{"compound": "Pb2CdSnSe4", "space_group": "R-3m", "method": "GGA-PBEsol", "compression modulus [GPa]": 58}
{"compound": "Co3In2B2", "space_group": "Cmmm", "method": "LDA", "total magnetic moment per atom [μ_B/atom]": 0.0}
{"compound": "rhombohedral S", "space_group": "R-3", "system": "at 1 GPa", "method": "HSE06+D3", "lowest zone-center optical phonon frequency (negative if imaginary) [cm-1]": 85.33}
{"compound": "CdP2", "space_group": "I4122", "method": "r²SCANh", "calculated Eg (direct) [eV]": 2.256, "measured": "CdP2 (P43212): band gap = 2.02 eV (single crystal, 293 K)"}
{"compound": "BiTlSe3", "space_group": "R3m", "method": "PET-OMAD-S+D3(BJ) (machine-learned potential)", "C11 [GPa]": 72.44, "C12 [GPa]": 47.43, "C13 [GPa]": 42.91, "C33 [GPa]": 71.47, "C44 [GPa]": -0.85}
{"compound": "YMn2SiP", "space_group": "I4mm", "method": "TM", "ΔEf [eV per atom]": -0.9}
{"compound": "Mg3AsCl3", "space_group": "Pm-3m", "method": "LDA", "calculated VBM–CBM gap [eV]": 2.1}
{"compound": "SrLaPSe", "space_group": "R3m", "system": "ε_biax = +0.8% in the (0001) plane", "method": "TASK", "calculated VBM–CBM gap [eV]": 2.1}
{"compound": "HfTiLi", "space_group": "P4/nmm", "method": "HSE", "C33 [GPa]": 40.03, "C44 [GPa]": 24.60, "Poisson's ratio νH in the Hill approximation": 0.226, "polycrystalline longitudinal elastic wave velocity vl [km/s]": 3.624, "transverse wave speed cT in a polycrystalline solid [km/s]": 2.156, "ΘD (elastic) [K]": 260.0}
{"compound": "TiCu2Pt2", "space_group": "I4/mmm", "method": "HSE", "remark": "without LO-TO splitting", "maximum zone-center phonon frequency (no LO-TO splitting) [cm-1]": 277}
{"compound": "Cu3Co4Ge2", "space_group": "P-3m1", "method": "GGA-PBEsol", "lowest zone-center optical phonon frequency (negative if imaginary) [cm-1]": 96.75}
{"compound": "GaBr2I", "space_group": "P-1", "system": "under 6 GPa pressure", "method": "DD-r²SCANH", "calculated Eg (direct) [eV]": 4.244}
{"compound": "CaB2SiO6", "space_group": "R-3", "method": "MACE-MPA-0 (machine-learned potential)", "V/N [Å³ per atom]": 10}
{"compound": "CaNbP2", "space_group": "R-3m", "method": "GGA-PBEsol", "directionally averaged resistivity–mean free path product [10⁻¹⁶ Ω m²]": 14.44, "ρ0λ within the basal plane [10⁻¹⁶ Ω m²]": 11.55, "ρλ product along [001] [10⁻¹⁶ Ω m²]": 28.81, "Poisson's ratio νH in the Hill approximation": 0.248, "polycrystalline longitudinal elastic wave velocity vl [km/s]": 6.549, "transverse wave speed cT in a polycrystalline solid [km/s]": 3.788}
{"compound": "Pt5GaP", "space_group": "P4/mmm", "method": "r²SCAN", "V/N [Å³ per atom]": 15}
{"compound": "Cd2Zn3S5", "space_group": "Imm2", "method": "r²SCAN+rVV10", "V/N [Å³ per atom]": 21}
{"compound": "Pt4Se3S", "space_group": "I-42m", "method": "r²SCAN", "theoretical density [g/cc]": 10.43, "mean distance to the closest neighbouring atom [Å]": 2.384, "a [Å]": 5.126, "c-axis length [Å]": 12.71, "average bond length from S to its 4 closest atoms [Å]": 2.361, "average bond length from Se to its 4 closest atoms [Å]": 2.428}
{"compound": "Na2HfI6", "space_group": "R-3", "method": "DD-r²SCANH", "calculated Eg (direct) [eV]": 4.065}
{"compound": "KCdClBr2", "space_group": "P21/m", "method": "r²SCAN+D3(BJ)-ATM", "ΔEf [eV per atom]": -1.6}
{"compound": "KSrRhF6", "space_group": "P312", "system": "+1.5% biaxial strain in the (11-20) plane", "method": "GGA-PBEsol", "lowest zone-center optical phonon frequency (negative if imaginary) [cm-1]": -37.88, "mean electronic dielectric constant ε∞": 2.406, "polarization-averaged long-wavelength refractive index": 1.551}
{"compound": "KLiZnTe2", "space_group": "P3m1", "method": "r²SCAN", "orientationally averaged effective hole mass (harmonic average) [m_0]": 0.480}
{"compound": "ZrHfS3Te", "space_group": "P3m1", "system": "under biaxial strain of +1% in the (0001) plane, other dimensions fixed", "method": "rVV10", "average DOS within approximately ±0.2 eV of the Fermi level [states/eV per atom]": 0.249, "strain-induced change in total energy [meV per atom]": 1.653, "mean in-plane stress (negative in compression) [GPa]": 1.174}
{"compound": "Mg4ClF7", "space_group": "Pm", "method": "GGA-PBEsol", "lowest zone-center optical phonon frequency (negative if imaginary) [cm-1]": 23.26, "mean electronic dielectric constant ε∞": 2.011, "polarization-averaged long-wavelength refractive index": 1.418}
{"compound": "hexagonal WC", "space_group": "P-6m2", "method": "GW (G0W0 from PBEsol)", "calculated VBM–CBM gap [eV]": 0.0, "measured": "band gap = 0 eV (a metal, no gap)"}
{"compound": "hafnon (hafnium(IV) silicate)", "method": "r²SCAN", "modulus of rigidity (Hill average) [GPa]": 117.8, "VRH Young's modulus [GPa]": 304.2, "C11 [GPa]": 460.8, "C12 [GPa]": 74.10, "C13 [GPa]": 158.6, "C33 [GPa]": 506.4, "measured": "Young's modulus = 297 GPa (powder, nanoindentation)"}
{"compound": "Al6PAs4Sb", "space_group": "P3m1", "method": "GGA-PBEsol", "calculated Eg (direct) [eV]": 0.526}
{"compound": "Al4PAs3", "space_group": "Amm2", "method": "r²SCAN", "lowest zone-center optical phonon frequency (negative if imaginary) [cm-1]": 80.21, "κl,avg (300 K) [W m⁻¹ K⁻¹]": 59.63, "average lattice thermal conductivity of the isotopically pure crystal at 300 K [W m⁻¹ K⁻¹]": 59.63}
{"compound": "MoNi3", "space_group": "Pmmm", "method": "SG4", "remark": "without LO-TO splitting", "maximum zone-center phonon frequency (no LO-TO splitting) [cm-1]": 272}
{"compound": "Ca2Co2BSi", "space_group": "Immm", "method": "PET-OMAD-S (machine-learned potential)", "lowest zone-center optical phonon frequency (negative if imaginary) [cm-1]": 46.02}
{"compound": "hafnium(III) nitride", "space_group": "P63/mmc", "method": "GGA-PBEsol", "ΘD (elastic) [K]": 520.5, "measured": "HfN (NaCl type, Fm-3m): Debye temperature = 291 K (298 K, diffraction, X-ray Debye-Waller factors)"}
{"compound": "Ta2WMoP4", "space_group": "P3m1", "method": "r²SCAN", "ΔEf [eV per atom]": -0.7}
{"compound": "Mo2Ru4IrAl", "space_group": "R-3m", "method": "MACE-MPA-0 (machine-learned potential)", "C44 [GPa]": 90.88, "Poisson's ratio νH in the Hill approximation": 0.342, "polycrystalline longitudinal elastic wave velocity vl [km/s]": 6.359, "transverse wave speed cT in a polycrystalline solid [km/s]": 3.114, "ΘD (elastic) [K]": 425.8}